First-principles data

Calculations on Cu3Au-type Pt3In (+1.6% biaxial strain parallel to (111)) with HISS yield a mean atomic volume of 16.1 Å³ per atom. As measured, unstrained Pt3In (Pm-3m) has a volume of 15.86 Å³/atom (diffraction).

With LDA, we obtain for body-centered cubic Nb a mean atomic volume of 17.2 Å³ per atom. In experiments on it, the volume is 18.56 Å³/atom (diffraction).

Calculations on HfTiSe2Te2 (space group P-3m1) with LDA yield a mean atomic volume of 23.2 Å³ per atom.

Calculations on CsRbThSrS4 (space group P2/m) with r²SCAN+SOC yield a mean atomic volume of 31.6 Å³ per atom.

With HSE06, we obtain for HgMg3STe3 (space group Amm2) a mean atomic volume of 31.3 Å³ per atom.

Calculations on SrPtAs (space group I4_1md) with r²SCAN yield a mean atomic volume of 23.2 Å³ per atom.

With PET-OMat-S (machine-learned potential), we obtain for YLuNi2Sb2 (space group P-4m2) a mean atomic volume of 20.9 Å³ per atom.

With PBEsol, we obtain for GeSi3 (space group Pmma) (+1% uniaxial strain parallel to [100]) a mean atomic volume of 20.8 Å³ per atom.

With HSE06, we obtain for L12 MnNi3 a mean atomic volume of 11.6 Å³ per atom. Measurements on it find a volume of 11.60 Å³/atom (diffraction).

Calculations on 2H-SiC (space group P63mc) (+1.2% uniaxial strain along [1-100]) with rSCAN yield a mean atomic volume of 10.4 Å³ per atom. In the lab, unstrained SiC (P63mc) shows a volume of 10.34 Å³/atom (diffraction).

Calculations on V4NiGaC2 (space group P-6m2) with PBEsol yield a mean atomic volume of 11.1 Å³ per atom.

Calculations on Zn2SiO4 phase II (at 9 GPa) with PBEsol yield a mean atomic volume of 10.6 Å³ per atom. As measured, Zn2SiO4 (R-3) at ambient pressure has a volume of 12.52 Å³/atom (diffraction).

Calculations on Mo4Ag (space group I4/m) with r²SCAN yield a mean atomic volume of 16.0 Å³ per atom.

With PBEsol, we obtain for InAl2As3 (space group I-4m2) a mean atomic volume of 24.6 Å³ per atom.

With TPSSh, we obtain for KTlS2 (space group P-6m2) a mean atomic volume of 31.2 Å³ per atom.

With PET-OMAD-S+D3(BJ) (machine-learned potential), we obtain for MgCd4SeTe4 (space group R3m) a mean atomic volume of 31.6 Å³ per atom.